With GGA-PBE, we obtain for CdMnS2 in Cm (+2.4% uniaxial strain along [100], other dimensions held) a largest atomic spin magnetic moment of 4.218 Bohr magnetons, an energy difference ΔE with respect to the unstrained lattice of 3.150 meV/atom and a longitudinal stress in uniaxial tension (+) or compression (−) of 1.885 GPa.
Calculations on the rubidium magnesium cobalt fluoride Rb4MgCo3F12 in #229 with PBE+U yield a largest atomic spin magnetic moment of 2.790 Bohr magnetons.
With HSE, we obtain for FeTaO4 (iron(III) tantalate) in #35 (remark: not the ground state) a largest atomic spin magnetic moment of 4.264 Bohr magnetons. Experiment gives FeTaO4 (P42/mnm) an ordered moment of 2.96 μB (for Fe, 77 K).
With GGA-PBE, we obtain for the Ca-Ni-Al compound Ca3Ni8Al4 in #186 a largest atomic spin magnetic moment of 0.000 Bohr magnetons.
Calculations on the hafnium titanium vanadium oxide HfTi2VO8 in #8 with LDA+U yield a largest atomic spin magnetic moment of 1.005 Bohr magnetons.
Calculations on MnNiP2S6 in C2 (-1.2% biaxial strain in the (001) plane) with rev-vdW-DF2 yield a largest atomic spin magnetic moment of 4.034 Bohr magnetons, an energy difference ΔE with respect to the unstrained lattice of 2.877 meV/atom and a mean in-plane stress σ∥ (positive = tensile) of -1.936 GPa.
Calculations on Na2CoSnO4 in C2/m with GGA-PBE yield a largest atomic spin magnetic moment of 2.569 Bohr magnetons.
With SCAN, we obtain for ordered Cd0.5Zn0.5MnTe2 in #160 a largest atomic spin magnetic moment of 4.438 Bohr magnetons.
Calculations on K2MoCl6 (potassium hexachloromolybdate(IV)) in #225 with GGA-PBEsol (remark: doubtful) yield a largest atomic spin magnetic moment of 1.610 Bohr magnetons.
With GGA-PBE, we obtain for EuPd2Ge2 in P4/nmm (+1.5% biaxial strain in the (110) plane, other dimensions held) a largest atomic spin magnetic moment of 6.499 Bohr magnetons, an energy difference ΔE with respect to the unstrained lattice of 4.958 meV/atom and a mean in-plane stress σ∥ (positive = tensile) of 2.853 GPa.
Calculations on a freestanding sheet of vanadium tin sulfide VSnS4 (in-plane uniaxial ε = -2%, ⊥ shortest lattice translation) with HSE yield a largest atomic spin magnetic moment of 1.225 Bohr magnetons.
With GGA-PBEsol, we obtain for the iron lead tantalum oxide FePb2TaO6 in #225 ((111)-plane biaxial strain: +1%) (remark: doubtful) a largest atomic spin magnetic moment of 4.005 Bohr magnetons and an energy difference ΔE with respect to the unstrained lattice of -50.53 meV/atom. In the lab, unstrained FePb2TaO6 (alloy, R3m) shows an ordered moment of 3.08 μB (for Fe, 10 K, neutron powder diffraction).
With GGA-PBEsol, we obtain for the Ti-Ag compound Ti3Ag in #221 ((001)-plane biaxial strain: +1%) (remark: doubtful: differences from other cells or methods may come from unequal k-meshes, smearings or other settings) a largest atomic spin magnetic moment of 0.001 Bohr magnetons.
Calculations on VNbAs2Cl2 in #10 ((010)-plane biaxial strain: +3%) with WC yield a largest atomic spin magnetic moment of 1.600 Bohr magnetons.
Calculations on antiperovskite Fe3RhN in Pm-3m with GGA-PBE yield a largest atomic spin magnetic moment of 2.510 Bohr magnetons.
Calculations on the cadmium iron nickel oxide CdFeNiO4 in #63 with r²SCAN yield a largest atomic spin magnetic moment of 3.860 Bohr magnetons.
With r²SCAN, we obtain for the silver nickel iron fluoride AgNiFeF6 in #102 a largest atomic spin magnetic moment of 4.230 Bohr magnetons.
With GGA-PBEsol, we obtain for MnRh2O4 in Fd-3m (-1.2% biaxial strain in the (001) plane) a largest atomic spin magnetic moment of 4.148 Bohr magnetons, an energy difference ΔE with respect to the unstrained lattice of 2.223 meV/atom and a mean in-plane stress σ∥ (positive = tensile) of -2.468 GPa.
Calculations on GdCuInO4 in I4mm with LAK yield a largest atomic spin magnetic moment of 6.699 Bohr magnetons.
Calculations on bracewellite (HCrO2) with r²SCAN yield a largest atomic spin magnetic moment of 2.913 Bohr magnetons.
Calculations on the rubidium lithium nickel fluoride Rb2LiNi3F12 in #12 with PBE+U yield a largest atomic spin magnetic moment of 1.070 Bohr magnetons.
With PBE+U, we obtain for the calcium chromium oxide Ca4Cr2O7 in #64 a largest atomic spin magnetic moment of 2.900 Bohr magnetons.
Calculations on BaSrRu2O6 in Fm-3m with HSE yield a largest atomic spin magnetic moment of 1.541 Bohr magnetons.
Calculations on a freestanding sheet of H2MnO2 (+2% in-plane biaxial strain) with HSE yield a largest atomic spin magnetic moment of 4.611 Bohr magnetons.